compound	symmetry	case	theory	remark	result	expt.
PbLa2SnO6	R3	-	MACE-MPA-0 (machine-learned potential)	-	elastic stiffness constant C44 37.04 GPa; ν (Hill average) 0.354; longitudinal sound speed in the polycrystalline material 4.554 km s⁻¹; S-wave velocity of the polycrystalline material 2.168 km s⁻¹; Debye temperature derived from elastic moduli 284.0 K	-
rhombohedral zinc oxide	#160	-	HSE06 hybrid DFT	-	calculated smallest valence-to-conduction band gap at the same k-point 2.447 eV	ZnO (wurtzite, P63mc): band gap = 3.2 eV
trigonal CdZn₅Se₆	#157	-	PET-OMat-S (machine-learned potential)	-	cell volume per atom 24.6 Å3/atom	-
hexagonal Al₂Rh₃La	#191	-	GAM	-	electronic DOS in a window of about ±0.2 eV centered on the Fermi energy 0.611 states/eV per atom	-
cubic nickel orthosilicate	#227	(110) in-plane biaxial strain of -0.8%	DFT (PBEsol)	-	cell volume per atom 9.1 Å3/atom	unstrained Ni2SiO4 (Fd-3m): volume = 9.30 Å³/atom (293 K, diffraction)
rhombohedral MgCaAsCl	#166	-	SCAN+rVV10	-	calculated energy gap 2.30 eV	-
trigonal NbTaSi₂C₄	#156	-	HSE06 hybrid DFT	-	bulk modulus B 213 GPa	-
monoclinic AlGa₃Sb₃As	#8	-	r2SCAN meta-GGA	-	electron effective mass 0.13 m₀	-
rhombohedral BaSrSeTe	#160	-	DFT (PBEsol)	-	cell volume per atom 35.6 Å3/atom	-
rhombohedral BiScCd₂O₆	#146	-	PBE0+SOC	-	elastic stiffness constant C33 196.1 GPa; elastic stiffness constant C44 70.55 GPa; ν (Hill average) 0.305; longitudinal sound speed in the polycrystalline material 5.804 km s⁻¹; S-wave velocity of the polycrystalline material 3.074 km s⁻¹; Debye temperature derived from elastic moduli 436.8 K	-
orthorhombic AuIr₂Cr₃Zr₆	#65	-	r2SCAN+rVV10	-	calculated energy gap 0.00 eV	-
rhombohedral B₄PNSb₂	#160	-	r2SCAN meta-GGA	-	enthalpy of formation 0.45 eV per atom	-
rhombohedral HgCd₃S₃Te	#160	-	Stillinger-Weber (force field)	-	lowest ω_opt(Γ) (< 0 if imaginary) 85.61 1/cm	-
cubic AlNaCs₂F₆	#225	-	r2SCAN+D3(BJ)	-	cell volume per atom 15.6 Å3/atom	AlNaCs2F6 (R-3m): volume = 16.42 Å³/atom (diffraction)
rhombohedral LaKSeTe	#160	-	PET-OMAD-S (machine-learned potential)	-	lowest ω_opt(Γ) (< 0 if imaginary) 79.86 1/cm; directionally averaged lattice thermal conductivity κL at 300 K 1.333 W/(m K); lattice thermal conductivity perpendicular to the c axis at 300 K 1.469 W/(m K); c-axis component of the lattice thermal conductivity tensor at 300 K 1.060 W/(m K); κl,avg (300 K, no isotope scattering) 1.341 W/(m K)	-
rhombohedral ordered AlSb₀.₇₅As₀.₂₅	#166	-	PET-OMAD-S (machine-learned potential)	-	bulk modulus B 66 GPa	-
rhombohedral Co₃MoSi₄	#146	-	DFT-LDA	-	electronic DOS in a window of about ±0.2 eV centered on the Fermi energy 0.727 states/eV per atom	-
rhombohedral Lu₂C₃N₆	#155	+2.25% equibiaxial strain in (101̄0), other strain components zero	rSCAN	-	calculated energy gap 3.93 eV	-
orthorhombic Pt₄Ti₄Ge₃Si	#38	-	DFT (PBEsol)	doubtful	ε(0) 23.8	-
monoclinic TaSn₂Se₄Te₂	#12	(001) in-plane biaxial strain of -0.5%	rVV10	-	maximum first-shell Se–neighbour separation r_max 2.862 angstrom; out-of-plane strain ε⊥ for the (001) orientation 0.531 %	-
rhombohedral hafnium disulfide	#166	-	r2SCAN+D3(BJ)	-	lowest ω_opt(Γ) (< 0 if imaginary) 158.0 1/cm	-
tetragonal HgNa₂GeSe₄	#121	-	DFT (PBEsol)	-	enthalpy of formation -0.60 eV per atom	-
ZrTi2NbN4	R3m	-	PET-OMAD-S (machine-learned potential)	-	lowest ω_opt(Γ) (< 0 if imaginary) 129.3 1/cm	-
Cu2CrS4	P-42m	+2% biaxial strain in the (001) plane	r2SCAN meta-GGA	-	calculated energy gap 0.32 eV	-